According to PET-OMat-S (machine-learned potential), Nb$_2$AuC [P6$_3$/mmc] has a bulk modulus K of 175 GPa.
At the SevenNet-0 (machine-learned potential) level, Ba$_2$LiAuAs$_2$ [P$\bar{6}$m2] shows a bulk modulus K of 42 GPa.
According to DFT-HSE06, YTiAl$_4$ [F$\bar{4}$3m] has a bulk modulus K of 99 GPa.
According to SevenNet-0 (machine-learned potential), Ca$_2$Rh$_3$Ni$_2$B$_4$ [Fmmm] has a bulk modulus K of 159 GPa.
According to DFT-HSE06, BaTaP2 [R-3m] has a bulk modulus K of 92 GPa.
At the PET-OMAD-S (machine-learned potential) level, VNb [Cmmm] shows a bulk modulus K of 155 GPa. As measured, VNb (alloy, Im-3m) has a bulk modulus of 153.8 GPa (from elastic constants measured by in-situ neutron diffraction).
According to rVV10, ScGeSbSe$_4$ [R3m] has a bulk modulus K of 39 GPa.
According to DFT-PBEsol, Al$_5$As$_4$Sb [I$\bar{4}$m2] has a bulk modulus K of 68 GPa.